{"compound": "tetragonal AuRh5", "space_group": "P4/mmm", "system": "on the lattice of Pt5Au", "method": "PBEsol", "remark": "without LO-TO splitting", "highest zone-center phonon frequency [cm⁻¹]": 201}
{"compound": "tetragonal Ag2S2Sr", "space_group": "I4_1/amd", "system": "+2% uniaxial strain along [110], other dimensions held", "method": "HSE06", "remark": "without LO-TO splitting", "highest zone-center phonon frequency [cm⁻¹]": 336}
{"compound": "GeS2", "space_group": "P21", "method": "HSE06", "volume [Å³ per atom]": 25.8, "measured": "GeS2 (I-42d): volume 22.88 Å³/atom (diffraction)"}
{"compound": "triclinic S3Se3VZr2", "space_group": "P1", "method": "r²SCAN+D3(BJ)", "density of states within about 0.4 eV of the Fermi level [states/eV per atom]": 0.308, "spin polarisation near the Fermi level [%]": 77.90, "highest zone-centre vibration of the computed cell [cm⁻¹]": 334.6, "largest spin moment on one atom [μB]": 1.174, "energy of mixing from VZr2S6 and VZr2Se6 in the P-31m structure [meV/atom]": -1.689}
{"compound": "hexagonal CHfNbSn", "space_group": "P-6m2", "system": "on the lattice of VNbCSn", "method": "r2SCAN", "resistivity at 300 K [μΩ cm]": 34.2}
{"compound": "orthorhombic InN2Y", "space_group": "Pmn2_1", "method": "PBEsol", "bulk modulus [GPa]": 124}
{"compound": "MoPt2-type CrNi2", "space_group": "Immm", "method": "HSE06", "computed band gap [eV]": 0.00}
{"compound": "TaTi2AlB8", "space_group": "P6/mmm", "method": "PBEsol", "volume [Å³ per atom]": 8.6}
{"compound": "tetragonal InWZr2", "space_group": "P4/mmm", "method": "PBEsol", "elastic constant C13 [GPa]": 105.8, "elastic constant C33 [GPa]": 146.7, "elastic constant C44 [GPa]": 61.67, "Drude plasma energy (mean over directions) [eV]": 4.042, "Drude plasma energy (in the basal plane) [eV]": 4.368, "Drude plasma energy (along c) [eV]": 3.295}
{"compound": "cubic Cu2Pt", "space_group": "Fm-3m", "system": "on the lattice of PtAl2", "method": "MACE-MPA-0 (machine-learned potential)", "remark": "without LO-TO splitting", "highest zone-center phonon frequency [cm⁻¹]": 156}
{"compound": "β-cristobalite silica", "space_group": "I-42d", "method": "rigid-ion Morse (force field)", "remark": "doubtful", "volume [Å³ per atom]": 17.0, "measured": "SiO2 (P3221): volume 12.58 Å³/atom (298 K, diffraction)"}
{"compound": "orthorhombic AuNi2Zn", "space_group": "Cmmm", "method": "vdW-DF3-opt2", "volume [Å³ per atom]": 13.0}